According to r2SCAN, OsSbTe (P2₁/c) has a lattice constant a of 6.663 Å, a lattice constant b of 6.565 Å, a lattice constant c of 6.731 Å, a density of 10.82 g/cm³, a mean distance to the nearest neighbour of 2.633 Å and a β of the conventional cell of 113.6 °. When it is measured, the density is 10.96 g/cm³ (arsenopyrite type, 298 K, X-ray density).
At the r2SCAN level, substitutional scandium on the vanadium site in YVO₄ (I4₁/amd) (sublattice concentration 1/6) shows a lattice constant a of 7.154 Å, a lattice constant c of 6.407 Å, a mean distance from the doped site to its 4 nearest neighbours of 1.931 Å and a change in volume per atom of 2.683 %.
At the r2SCAN level, Zr₄InC₂S (P6̄m2) shows a lattice constant a of 3.394 Å and a lattice constant c of 13.60 Å.
At the r2SCAN level, HfCo₆Si₆ (P6/mmm) shows a lattice constant a of 4.849 Å, a lattice constant c of 7.470 Å, a density of 7.650 g/cm³, a mean distance to the nearest neighbour of 2.350 Å and a shortest distance between two atoms of 2.329 Å.
According to r2SCAN, AgCu₂AsSe₄ (Fmm2) has a lattice constant a of 8.212 Å, a lattice constant b of 8.215 Å, a lattice constant c of 10.80 Å, a density of 5.706 g/cm³, a mean distance to the nearest neighbour of 2.430 Å and a mean distance from Se to its 4 nearest neighbours of 2.462 Å.
At the r2SCAN level, substitutional thallium on the gallium site in BaCaZn₂Ga₂ (P3̄m1) (sublattice concentration 1/8) shows a lattice constant a of 4.610 Å, a lattice constant c of 8.033 Å, a mean distance from the doped site to its 3 nearest neighbours of 2.780 Å and a change in volume per atom of 1.725 %.
According to r2SCAN, La4Ni3O8 (I4/mmm) has a lattice constant a of 3.932 Å and a lattice constant c of 26.30 Å. As measured, it has a = 3.963, c = 26.037 Å (15 K, neutron powder diffraction).
At the r2SCAN level, Sr₂Pt₄Ga₃Si (C222) (remark: doubtful: a reported test of magnetic order or of stability may not show what is said of it) shows a lattice constant a of 5.931 Å and a lattice constant b of 6.557 Å.